Calculations on tetragonal KCsAl2Si2 (space group #99) with rSCAN (remark: doubtful: it includes the strain energy of another functional's geometry) yield a heat of formation of -0.12 eV atom⁻¹. With DFT-HSE06, we obtain for chalcopyrite magnesium silicon diphosphide (uniaxially strained by +2% along [110], zero transverse strain) a calculated Eg of 1.99 eV. When unstrained MgSiP2 (I-42d) is measured, the band gap is 2.2 eV. Calculations on tetragonal Cd4Cu4As3P (space group #107) (in the unit cell of Mg4Cu4As3P) with PET-OMAD-S (machine-learned potential) (remark: without LO-TO splitting) yield a highest optical phonon frequency at Γ of 309 cm^-1. Calculations on B33 ZrAl with PET-OMAD-S (machine-learned potential) yield a V/N of 19.2 A^3/atom. With DFT-PBEsol, we obtain for CaFe3ZnAl (space group P2/m) a V/N of 15.1 A^3/atom. Calculations on orthorhombic FrNiH (space group #63) with DFT-r2SCAN (remark: without LO-TO splitting) yield a highest optical phonon frequency at Γ of 1493 cm^-1. With DFT-PBEsol, we obtain for tetragonal TaNbRu6 (space group #123) a lowest optical-branch frequency at the BZ center (negative for an imaginary mode) of 111.9 cm^-1, a basal-plane ρe-ph at 300 K of 12.92 μΩ cm, a c-axis ρe-ph at 300 K of 13.04 μΩ cm, a λe-ph of 0.729 and a mean free path of electrons at 300 K of 5.005 nm. With SevenNet-0 (machine-learned potential), we obtain for hexagonal CoNi5 (space group #189) a bulk elastic modulus of 221 GPa. Calculations on hexagonal SnS (stannous sulfide) (space group #186) (in the unit cell of SnSe) with r2SCAN+rVV10 yield a lowest optical-branch frequency at the BZ center (negative for an imaginary mode) of 15.39 cm^-1. Calculations on YScP2 (space group R-3m) with DFT-r2SCAN yield an electronic DOS in a window of about ±0.2 eV centered on the Fermi energy of 0.095 states/eV per atom, a Hill shear modulus of 65.94 GPa, a Young's modulus (Voigt–Reuss–Hill average) of 160.8 GPa, an elastic modulus C11 of 179.1 GPa, an elastic modulus C12 of 48.21 GPa and an elastic modulus C13 of 58.98 GPa. With r2SCAN+SOC, we obtain for hexagonal YLuAl6 (space group #187) (remark: doubtful) an electronic DOS in a window of about ±0.2 eV centered on the Fermi energy of 0.305 states/eV per atom. With PET-OMAD-S (machine-learned potential), we obtain for orthorhombic La2B3C (space group #44) a Hill shear modulus of 182.9 GPa, a Young's modulus (Voigt–Reuss–Hill average) of 387.0 GPa, a Poisson's ratio from the Hill-averaged bulk and shear moduli of 0.058, a longitudinal sound velocity vl (polycrystalline) of 7.451 km s⁻¹, a polycrystalline transverse sound velocity of 5.103 km s⁻¹ and an elastic Debye temperature θD of 709.3 K. With MS2, we obtain for tetragonal AuInSb2 (space group #123) a V/N of 24.0 A^3/atom. Calculations on orthorhombic BaNbB4 (space group #65) with PET-MAD-S 1.6 (machine-learned potential) yield a V/N of 11.8 A^3/atom. Calculations on RbSbCl3F (space group P1) with DFT-PBEsol yield a total (electronic + ionic) dielectric constant of 8.6. Calculations on hexagonal NbPtGe (space group #186) with DFT (LDA) yield a V/N of 15.6 A^3/atom. With AM05, we obtain for ZnIn3AsTe4 (space group P1) (remark: doubtful: it includes the strain energy of another functional's geometry) a heat of formation of -0.31 eV atom⁻¹. With LDA+SOC, we obtain for tetragonal SrMgScPt2 (space group #119) a calculated Eg of 0.00 eV. Calculations on RbCd4P2As (space group R-3m) (+1.5% biaxial strain in the (0001) plane, other dimensions held) with DFT-r2SCAN (remark: without LO-TO splitting) yield a highest optical phonon frequency at Γ of 271 cm^-1. Calculations on Sr2Mo4SiGe3C2 (space group I4mm) with rev-vdW-DF2 (remark: doubtful: it includes the strain energy of another functional's geometry) yield a ΔH_mix relative to SrMo2Si2C (P4/mmm) and SrMo2Ge2C (P4/mmm) of -1.154 meV/atom. With HISS, we obtain for monoclinic HfZrNiS4 (space group #8) (biaxial ε∥ = -1%, (001) plane) a calculated Eg of 1.13 eV. With DFT-PBEsol, we obtain for orthorhombic Zn2CuAl (space group #65) a calculated Eg of 0.00 eV. Calculations on rhombohedral Cs3AuSeS (space group #161) with DFT-PBEsol yield a bulk elastic modulus of 16 GPa. Calculations on tetragonal Lu4CS3 (space group #139) with DFT-PBEsol yield an electronic DOS in a window of about ±0.2 eV centered on the Fermi energy of 0.272 states/eV per atom, a Hill shear modulus of 78.15 GPa, a Young's modulus (Voigt–Reuss–Hill average) of 190.2 GPa, an elastic modulus C11 of 291.8 GPa, an elastic modulus C12 of 28.48 GPa and an elastic modulus C13 of 29.50 GPa.